Computed values

MgZnTe2 (P-4m2) (-3% biaxial strain in the (001) plane) was studied in HSE06 hybrid DFT, where its calculated energy band gap equals 2.54 eV. PbSr (Cmcm) (in the unit cell of SrSn) was studied in DFT-LDA (remark: doubtful), where its average electron speed at the Fermi level equals 4.187 10⁵ m/s. hcp Re (P63/mmc) was studied in DFT (PBEsol), where its c33 equals 713.0 GPa, its c44 equals 172.4 GPa, its Poisson's ratio (Hill) equals 0.298, its polycrystalline longitudinal sound velocity equals 5.536 km s⁻¹, its aggregate shear-wave velocity V_S equals 2.969 km s⁻¹ and its θ_D^el equals 404.2 K. In the lab, it shows a C33 of 682.7 GPa (single crystal, 300 K), a C44 of 162.5 GPa (single crystal, 300 K), a Poisson's ratio of 0.3, a longitudinal speed of sound of 5.3 km/s, a transverse speed of sound of 2930 m/s, or 2.93 km/s (hcp) and a Debye temperature of 430 K (hcp). AlSc2N3 (I4/mmm) (+1.5% uniaxial strain parallel to [001]) was studied in revPBE, where its volume equals 10.9 Å^3/atom. B3 ZnO ((001) in-plane biaxial strain of -1%) was studied in PBE0@PBE, where its calculated lowest direct bandgap equals 3.167 eV. Experiment gives unstrained ZnO (zinc blende, F-43m) a band gap of 3.27 eV. antiperovskite AuK3O (under biaxial strain of -1.5% in the (001) plane, other dimensions fixed) was studied in MACE-MPA-0+D3(BJ) (machine-learned potential), where its strain-induced change in total energy equals 2.549 meV atom⁻¹ and its mean in-plane stress σ_∥ (positive = tensile) equals -1.028 GPa. B2 MoW was studied in EAM (force field), where its bulk modulus B equals 295 GPa. BiNaS2 (R-3m) was studied in revTPSS, where its calculated lowest direct bandgap equals 1.726 eV. As measured, BiNaS2 (alloy, Fm-3m) has a band gap of 1.4 eV (nanostructure, optical absorption).